Simulation summary

[DFT (PBEsol)] ordered AlAs0.25P0.75 (P-43m): frequency of the lowest Γ-point optical mode (negative values denote imaginary frequencies) = 113.3 1/cm
[DFT (PBEsol)] ordered Cd0.5Zn0.5S (Pm), under biaxial strain of +1.5% in the (001) plane: cell volume per atom = 22.3 A^3/atom
[DFT (PBEsol)] NbAs2 (niobium diarsenide) (C2/m), initialized in the C2 phase (remark: doubtful: it includes the strain energy of another functional's geometry): E_form = -0.54 eV/atom
[revTPSS] In3NPAs (P3m1): density of states within about 0.2 eV of the Fermi energy = 0.116 states/eV per atom
[PET-OMat-S (machine-learned potential)] Ir-Pt-Al compound IrPt3Al6 (P3m1): G_Hill = 72.68 GPa, isotropic Young's modulus in the Voigt–Reuss–Hill (VRH) scheme = 188.3 GPa, second-order elastic constant C11 = 240.6 GPa, second-order elastic constant C12 = 110.0 GPa, second-order elastic constant C13 = 103.0 GPa, second-order elastic constant C33 = 268.8 GPa
[rev-vdW-DF2] mercury tin sulfide HgSnS2 (P-6m2) (remark: doubtful: the gap is so narrow that the bands may be crossed or inverted): calculated band-gap energy = 0.02 eV
[MACE-MPA-0 (machine-learned potential)] hafnium niobium nitride HfNb4N5 (I4/mmm), uniaxial ε_[001] = +1.5%, ε⊥ = 0: ΔE vs. the undeformed cell = 3.345 meV per atom, longitudinal stress in uniaxial tension (+) or compression (−) = 6.213 GPa
[DFT (PBE)] sphalerite-type cadmium(II) selenide: cell volume per atom = 29.6 A^3/atom; vs experiment: CdSe (P63mc): volume 28.05 Å³/atom (diffraction)